[SevenNet-0 (machine-learned potential)] HfPdSi [Pnma, No. 62]: E_form = -0.96 eV atom⁻¹
[SevenNet-0 (machine-learned potential)] AlB2 [P6/mmm, No. 191]: E_form = -0.07 eV atom⁻¹ [expt.: formation enthalpy = -67 kJ/mol (hexagonal)]
[MACE-MPA-0 (machine-learned potential)] InAlS2O [C2]: E_form = -1.17 eV atom⁻¹
[SevenNet-0 (machine-learned potential)] Hf2Zr2TiWN6 [C2, No. 5]: E_form = -1.43 eV atom⁻¹
[PBE+D3(BJ)] GeO2 [P6422]: E_form = -1.42 eV atom⁻¹ [expt.: GeO2 (hexagonal, α-quartz type, P3121): formation enthalpy = -132.3 kcal/mol (298 K)]
[PBE] berlinite (AlPO4) [P3_121, No. 152] (remark: doubtful: it includes the strain energy of another functional's geometry): E_form = -2.55 eV atom⁻¹ [expt.: formation enthalpy = -1734 kJ/mol (berlinite, hexagonal, 298 K)]
[MACE-MPA-0 (machine-learned potential)] Si3Ge2Sn [Imm2]: E_form = 0.08 eV atom⁻¹
[LDA] SnGe7Si2 [R3m] (remark: doubtful: it includes the strain energy of another functional's geometry): E_form = 0.05 eV atom⁻¹
[SevenNet-0 (machine-learned potential)] ordered Ge0.4Si0.6 [Cm, No. 8]: E_form = -0.01 eV atom⁻¹
[PBE] Ga3Al3P2As4 [Cm, No. 8]: E_form = -0.45 eV atom⁻¹
[PBE] CdMg3O4 [Cm]: E_form = -2.22 eV atom⁻¹
[PET-OMat-S (machine-learned potential)] Zn3Ti2Ge3 [C2/m, No. 12]: E_form = -0.22 eV atom⁻¹
[PET-MAD-S 1.6 (machine-learned potential)] Zn3SnTe4 [Pm-3m, No. 221]: E_form = -0.23 eV atom⁻¹
[PBEsol] vacancy-ordered double perovskite Rb2SnCl6 [Fm-3m]: E_form = -1.55 eV atom⁻¹ [expt.: formation enthalpy = -1529 kJ/mol (powder, 298 K, solution calorimetry)]
[PBEsol+SOC] W3Te2S4, sheet (remark: doubtful: it includes the strain energy of another functional's geometry): E_form = -0.58 eV atom⁻¹
[PBE] Mg5Au [R32, No. 155]: E_form = -0.21 eV atom⁻¹